ScPt2Al (P63/mmc)
functional: DFT-r2SCAN
magnetic moment: 0.00 μB/atom

RbAu(IO3)4 (P1)
functional: DFT-HSE06
theoretical Eg (direct): 3.59 eV
experiment: RbAu(IO3)4 (C2): band gap = 2.5 eV